ordered MgSn0.5Ge0.5O3 (R3), at 4 gigapascals / PBE0@PBE / calculated smallest valence-to-conduction band gap at the same k-point: 5.960 eV
Mg2Hg2Se3Te (Cm) / GLLB-SC / calculated smallest valence-to-conduction band gap at the same k-point: 1.025 eV
AlN, strained +1.2% in shear between [0001] and [11-20] / DFT-LDA / calculated smallest valence-to-conduction band gap at the same k-point: 4.361 eV [expt.: unstrained AlN (wurtzite, P63mc): band gap = 6.2 eV (300 K, direct)]
TiSrO3 (R3m), (11-20) in-plane biaxial strain of +1.5% / rev-vdW-DF2 (remark: doubtful: the cells may differ in a second way, such as a distortion that only some of them made, so their differences needn't come from the stated change) / calculated smallest valence-to-conduction band gap at the same k-point: 2.520 eV [expt.: unstrained TiSrO3 (Pm-3m): smallest direct gap = 3.74 eV (photoelectrolysis quantum efficiency)]
NbLaBa2O6 (C2/m), +3% [001] uniaxial strain, lateral dimensions fixed / DFT (PBE) / calculated smallest valence-to-conduction band gap at the same k-point: 3.109 eV
ordered Zn2Sn0.5Si0.5O4 (F-43m), strained +2.4% in shear between [110] and [001] / HSEsol / calculated smallest valence-to-conduction band gap at the same k-point: 3.202 eV
ordered SrHf0.5Zr0.5O3 (I4/m), lattice fixed to that of Sr2HfTiO6 / r2SCAN meta-GGA / calculated smallest valence-to-conduction band gap at the same k-point: 4.732 eV
Nb2O5 (Cm) / r2SCAN meta-GGA / calculated smallest valence-to-conduction band gap at the same k-point: 3.061 eV [expt.: Nb2O5 (orthorhombic T-phase, Pbam): band gap = 3.42 eV (powder, UV-vis spectroscopy)]